r2SCAN+DMFT at 600 K with no U on the anions predicts that TiTaO4 in Cmmm (double counting: following, bands: r2scan, kelvin: 600, wavelength: 5000) has an energy gap of the paramagnetic phase in the DMFT optical-response calculation of 0.0 eV, a reflectance at a wavelength of 5000 nm from dynamical mean-field theory of 69 %, a DMFT absorption coefficient at 5000 nm of 12.5 per μm, a DMFT optical spectral weight below 0.5 eV relative to band theory of 90 %, a DMFT solar absorptance of a flat surface of 80 % and a T_vis of a 10 nm metal film from DMFT of 84 %.

r2SCAN gives Ca3Sc4O8 in P4332 a lowest plasma energy E_p over electric-field directions of 2.82 eV, a middle principal plasma frequency normalised by the highest of 1, a solar absorptivity of a planar surface of 55 %, a light transmittance τ_v of a layer of thickness 10 nm under daylight illumination of 96 %, a −Re(ε)/Im(ε) at a wavelength of 633 nm of 0.05 and a reflectivity R(λ = 633 nm) of 20 %.

r2SCAN+rVV10 predicts that Ag4Sn in R-3m has a heat of formation of 0.10 eV per atom.

the Boltzmann equation for a metal (r2SCAN, scaled by Ziman's formula, with PBEsol's spin-orbit correction) predicts that Hf3Be2Ge2 in Immm (spin-orbit: if heavy) has a r2SCAN Ziman electron-phonon resistivity at 77 K, SOC-corrected where applicable of 2.63 micro-ohm cm.

HSE06 predicts that In2Te3S2 in C2/m has a computed lowest direct bandgap of 1.46 eV.

GW (G0W0 from r2SCAN) predicts that KBa2SrPOTe in Imm2 has a computed VBM–CBM gap of 2.57 eV.

HSE06 predicts that ScSbO3 in R-3 (carriers: holes) has a HSE06 hole effective mass along the lightest direction of 0.88 m0, a m_h* in the heaviest direction (HSE06) of 1.09 m0, an assured DOS mass m_d* for holes from HSE06 of 0.97 m0, a hole Fermi surface complexity factor (HSE06) of 0.9, an assured hole Fermi surface complexity factor (HSE06) of 0.9 and a smallest HSE06-calculated vertical energy distance from the hole band to the next band near the VB edge of 1.40 eV.

r2SCAN predicts that BaMgSi in P4/nmm has a mass density of 3.71 g/cm³, an energy relative to the most stable decomposition products of -98 meV/atom, a cohesive energy per atom of 3.28 eV per atom and a Fermi-level density of states of 0.08 per eV per atom. As measured, it has a density of 3.76 g/cm³ (anti-PbFCl type, from cell volume, X-ray).

r2SCAN predicts that LiHf3N4 in Pm-3m has a mass density of 11.26 g/cm³, an energy relative to the most stable decomposition products of 41 meV/atom, a cohesive energy per atom of 6.76 eV per atom and a Fermi-level density of states of 0.11 per eV per atom.

r2SCAN+rVV10 predicts that Cs3Rb5(SeH)4I4 in R3m has a heat of formation of -1.19 eV per atom.

r2SCAN gives rock-salt SnS in Fm-3m a G-modulus of 33 GPa and a Young's modulus (Y) of 84 GPa. As measured, SnS (Pnma) has a shear modulus of 23.1 GPa (at room temperature, from the speeds of sound, on a sintered polycrystal) and a Young's modulus of 39.6 GPa (ultrasonic pulse echo).

strained cells' levels (r2SCAN, without spin-orbit coupling) gives Cd2NiO4 in P4122 (temperature: 600, bands: hse06, carriers: holes, doping: 19) a hole deformation potential Ξ_h of 1.2 eV.

HSE06+D3 gives Mg3BiSb in R3m a net spin moment of 0.00 μ_B/atom.

r2SCAN+rVV10 gives Cs4Hg3ZnGa4Te12 in C2/c (temperature: 300) a c-axis lattice thermal conductivity at 300 K from the Boltzmann transport equation with r2SCAN of 0.22 W m⁻¹ K⁻¹.

r2SCAN predicts that LaGaO3 in Pm-3m has a G-modulus of 116 GPa and a Young's modulus (Y) of 291 GPa.

r2SCAN gives NaSbSe2 in Fd-3m a K_0 of 42 GPa.

r2SCAN+rVV10 gives Sr2RuC18H18Br2Cl4 in P-1 a G-modulus of 31 GPa and a Young's modulus (Y) of 76 GPa.

Boltzmann equation in the hybrid HSE06 gives Pt2TiO6 in P42/mnm (temperature: 300) a HSE06-BTE ⟨κ_l⟩ at 300 K of 33.76 W m⁻¹ K⁻¹, a smallest eigenvalue of κ_lat (HSE06, phonon BTE, T = 300 K) of 30.40 W m⁻¹ K⁻¹, a HSE06 Boltzmann-transport lattice thermal conductivity anisotropy (highest/lowest direction) at 300 K of 1.33, a mean frequency-normalised phonon linewidth at 300 K from HSE06 Boltzmann transport of 0.73 % and a proportion of lattice thermal conductivity due to interband phonon tunnelling at 300 K (Boltzmann transport, HSE06) of 1.10 %.

r2SCAN predicts that the (10-11) surface of YGeAsO6 in P-31c has a surface energy σ of 1.42 J/m².

r2SCAN predicts that Ti2Be3Si in Pmna has a volume of 11.5 Å3/atom.

r2SCAN+U gives NpWO6 in P4/nmm a mass density of 4.49 g/cm³ and an energy relative to the most stable decomposition products of 53 meV/atom.

r2SCAN+U predicts that Cs6Ni5O9(O2) in P-1 has a computed VBM–CBM gap of 0.58 eV.

r2SCAN+rVV10 gives ReGa2Sn in P42/mnm a heat of formation of 0.02 eV per atom.

r2SCAN+U predicts that BaCu6O4 in I4122 has a G-modulus of 9 GPa and a Young's modulus (Y) of 25 GPa.

r2SCAN predicts that TlBaLaSc2Se2S4 in Cc has a K_0 of 49 GPa.

r2SCAN gives Mg2In in P-62m a G-modulus of 18 GPa and a Young's modulus (Y) of 48 GPa.

r2SCAN+rVV10 predicts that LiTe3 in Im-3m (wavelength: 633, thickness: 10) has a reflectance difference between polarizations at 633 nm of 0 points.

r2SCAN predicts that LaNdRhIrO6 in P21 has a heat of formation of -2.30 eV per atom.

r2SCAN predicts that Ca2Al2O5 in P-3m1 has a computed VBM–CBM gap of 2.64 eV.

Boltzmann equation in PET-MAD, on a structure that the potential relaxed and DFT didn't predicts that HgGe2Te5 in C2221 (temperature: 300) has a MLIP-BTE fraction of phonon thermal conductivity arising from intermode tunneling at 300 K of 6.79 %, a 4-phonon scattering normalised by total scattering for heat-transporting modes at 300 K (phonon Boltzmann equation, MLFF) of 14.0 %, a Λ_50 at 300 K (phonon BTE, MLIP) of 47.4 nm, a lattice thermal conductivity along the a axis at 300 K from the Boltzmann transport equation with a machine learning interatomic potential of 1.08 W m⁻¹ K⁻¹, a κ_L along b at 300 K (BTE, MLIP) of 1.01 W m⁻¹ K⁻¹ and a c-axis lattice thermal conductivity at 300 K from the Boltzmann transport equation with a machine-learned potential of 0.74 W m⁻¹ K⁻¹.

r2SCAN gives Al6N5 in P3m1 a computed VBM–CBM gap of 0.00 eV.

r2SCAN predicts that Sc7O2N5 in P-1 has a lowest plasma energy E_p over electric-field directions of 4.68 eV, a middle principal plasma frequency normalised by the highest of 0.96, a solar absorptivity of a planar surface of 44 %, a light transmittance τ_v of a layer of thickness 10 nm under daylight illumination of 95 %, a −Re(ε)/Im(ε) at a wavelength of 633 nm of 0.54 and a reflectivity R(λ = 633 nm) of 34 %.